Simulation summary

compound	symmetry	system	functional	result	lab value
NaFe2PtO4	P-3m1	-	r²SCAN+U	net moment 0.00 μB per atom	-
TlCu<sub>4</sub>TeSe<sub>2</sub>	P4/mmm	-	isotropic Eliashberg theory in r²SCAN	superconducting temperature by isotropic Eliashberg theory in r2SCAN 0.0 K	-
hexagonal titanium diboride	-	-	r2SCAN	density 4.52 g/cm³; energy above competing phases -258 meV/atom; cohesive energy 6.80 eV/atom; states at Fermi level 0.12 per eV per atom	density = 4.52 g/cm³ (hexagonal, theoretical density), cohesive energy = 6.53 eV per atom (hexagonal, atomization energy from thermochemical data at 298 K)
gold monobromide	P4<sub>2</sub>/ncm	-	r2SCAN	energy of formation -0.17 eV per atom	formation enthalpy = -14 kJ/mol, or -0.07255 eV/atom (powder, 298.15 K, evaluated thermochemical table)
NdCr(BO<sub>3</sub>)<sub>2</sub>	R-3	-	r2SCAN	bulk modulus 168 GPa	-
CuAu-ordered GaAlN<sub>2</sub>	-	temperature: 300, grain: 20, mass of: Al, mass: 69.7	Boltzmann equation in r²SCAN, with Al's mass set to 69.7	share of the lattice thermal conductivity that is tunnelling between modes at 300 K by the Boltzmann equation in r2SCAN, with one element's mass changed 0.02 %; share of the heat-carrying phonons' scattering that is by four-phonon collisions at 300 K by the Boltzmann equation in r2SCAN, with one element's mass changed 5.9 %; free path beyond which half of the heat is carried at 300 K by the Boltzmann equation in r2SCAN, with one element's mass changed 241.0 nm; lattice thermal conductivity along a at 300 K by the Boltzmann equation in r2SCAN, with one element's mass changed 231.04 W/(m K); lattice thermal conductivity along b at 300 K by the Boltzmann equation in r2SCAN, with one element's mass changed 231.04 W/(m K); lattice thermal conductivity along c at 300 K by the Boltzmann equation in r2SCAN, with one element's mass changed 215.59 W/(m K)	-
Na<sub>3</sub>VOS<sub>3</sub>	Cmc2<sub>1</sub>	temperature: 300	Boltzmann equation in PET-MAD, on a structure that the potential relaxed and DFT didn't	mean lattice thermal conductivity at 300 K by the Boltzmann equation in a learned potential 1.12 W/(m K); lattice thermal conductivity in its best direction at 300 K by the Boltzmann equation in a learned potential 1.41 W/(m K); lattice thermal conductivity in its worst direction at 300 K by the Boltzmann equation in a learned potential 0.89 W/(m K); ratio of the best direction's lattice thermal conductivity to the worst's at 300 K by the Boltzmann equation in a learned potential 1.57; mean lattice thermal conductivity with one isotope of each element at 300 K by the Boltzmann equation in a learned potential 1.15 W/(m K); mean width of the phonons, as a share of their frequency, at 300 K by the Boltzmann equation in a learned potential 6.96 %	-
Sr<sub>3</sub>Eu<sub>3</sub>Mg<sub>2</sub>Si<sub>4</sub>O<sub>16</sub>	P2/c	-	r2SCAN	volume 12.8 Å³ per atom	-
Zn7O6S	P21	-	r2SCAN	net moment 0.00 μB per atom	-
Ca<sub>2</sub>InGa	Fm-3m	-	PBEsol	shear modulus 23 GPa; Young's modulus 58 GPa	-
RbSnF<sub>3</sub>	Pnma	-	r2SCAN	net moment 0.00 μB per atom	-
ZrGeO4	Cmmm	-	HSE06	calculated least direct gap 3.13 eV; calculated band gap with spin-orbit coupling 3.13 eV; density 5.71 g/cm³; energy above competing phases 136 meV/atom	-